Calculated properties

Calculations on Mo2Se3Te [No. 156] ((0001) biaxial strain, ε∥ = -3%, ε⊥ = 0) with HSE06 yield a calculated smallest direct gap of 1.554 eV. Experimentally, Mo2Se3Te (alloy, P63/mmc) has an optical gap of 1.42 eV (1 layer, photoluminescence peak).
Calculations on GeBi2Sb2Te7 [No. 164] ((0001) in-plane biaxial strain of -2.4%) with LDA yield an energy relative to the unstrained cell of 9.016 meV/atom and a mean in-plane stress, positive in tension of -1.992 GPa.
Calculations on PbSiC2 [No. 156] (P3m1 ordered phase, 38% dissimilar pairs) with PBE yield an energy relative to the P63mc order of 14.79 meV/atom.
Calculations on the Fe-Co-Mn compound FeCo2Mn [No. 47] with PET-OMat-S (machine-learned potential) yield a shear modulus (Hill average) of 110.5 GPa, a Young's modulus (Hill average) of 248.3 GPa, a Poisson's ratio (Hill average) of 0.124, a longitudinal speed of sound in a polycrystal of 5.349 km/s, a transverse speed of sound in a polycrystal of 3.505 km/s and an elastic Debye temperature of 521.2 K.
With HSE06@PBE, we obtain for a two-dimensional (2D) nanosheet of TlGaS2 (thallium gallium sulfide) (strained +2% along both in-plane axes) a calculated smallest direct gap of 1.973 eV.
Calculations on GeC [No. 8] with GFN1-xTB (tight binding) yield a density of states within about 0.2 eV of the Fermi level of 0.049 states/eV per atom.
Calculations on zinc-blende HgSe with SevenNet-0 (machine-learned potential) yield a volume of 30.9 Å³/atom. Experiment gives it a volume of 28.15 Å³/atom (diffraction).
Calculations on a two-dimensional (2D) nanosheet of TiNI (+4% uniaxial strain along the shortest lattice vector) with PBEsol yield a work function of 5.63 eV.